{"compound": "BiCuSeO", "space_group": "P4/nmm", "system": "neutral Se vacancy, 32-atom cell", "method": "GGA-PBE", "mean outward shift of the defect site's first shell of neighbours [Å]": -0.289, "largest shift of a host atom [Å]": 0.291}
{"compound": "ordered Zr0.5Ti0.5Si", "space_group": "Pmc21", "system": "(010) surface plane, slab thickness = 15.4 Å", "method": "DFT-LDA", "density of states within about 0.2 eV of the Fermi level [states/eV per atom]": 0.620}
{"compound": "ordered Ba0.5Sr0.5HfO3", "space_group": "Fm-3m", "method": "GGA-PBE", "density [g/cm³]": 7.782, "mean distance to the nearest neighbour [Å]": 2.256, "lattice constant a [Å]": 8.333, "mean distance from Hf to its 5 nearest neighbours [Å]": 2.083}
{"compound": "Mg2N5P3Si4Zn2", "space_group": "P1", "method": "GGA-PBE", "formation energy [eV per atom]": -0.65}
{"compound": "NiSi", "space_group": "Pmmn", "system": "(100) surface plane, slab thickness = 8.8 Å", "method": "GGA-PBEsol", "density of states within about 0.2 eV of the Fermi level [states/eV per atom]": 0.388}
{"compound": "α-quartz BeF2", "space_group": "P3121", "system": "O atom occupying a F lattice site (O_F), 16.7% O-doped", "method": "TPSS", "net spin moment of the cell [μB]": 1, "largest spin moment on one atom [μB]": 0.666}
{"compound": "Se2Sn", "system": "Bi atom occupying a Sn lattice site (Bi_Sn) in a sheet, 8.33% Bi-doped", "method": "GGA-PBE", "height between the outermost atoms [Å]": 3.264, "mean distance from the doped site to its 6 nearest neighbours [Å]": 2.878, "change in area per atom [%]": 0.816}
{"compound": "Pt", "space_group": "Fm-3m", "system": "Pd substitutional (Pd_Pt), on 1 of 27 sublattice sites", "method": "DFT-LDA", "density of states within about 0.4 eV of the Fermi level [states/eV per atom]": 1.548}
{"compound": "AlB3N4", "system": "sheet", "method": "SevenNet-0 (machine-learned potential)", "mean in-plane Young's modulus of the sheet [N/m]": 130.6}
{"compound": "CdIn2Se4", "space_group": "P-42m", "system": "neutral antisite In on the Cd sublattice (In_Cd), 28-atom supercell", "method": "mBJ", "computed widest gap near the Fermi level [eV]": 1.696, "computed gap between filled and empty levels [eV]": 0.000, "experiment": "undoped CdIn2Se4 (P-42m): band gap = 1.55 eV (photocurrent spectral response in a photoelectrochemical cell)"}
{"compound": "Ni", "system": "slab model of the (111) surface, approx. thickness 12 Å, Pd instead of the outermost Ni", "method": "GGA-PBEsol", "work function [eV]": 5.33}
{"compound": "antifluorite Ir2P", "system": "Te atom occupying a P lattice site (Te_P), on 1 of 8 sublattice sites", "method": "GGA-PBEsol", "density of states within about 0.4 eV of the Fermi level [states/eV per atom]": 0.309}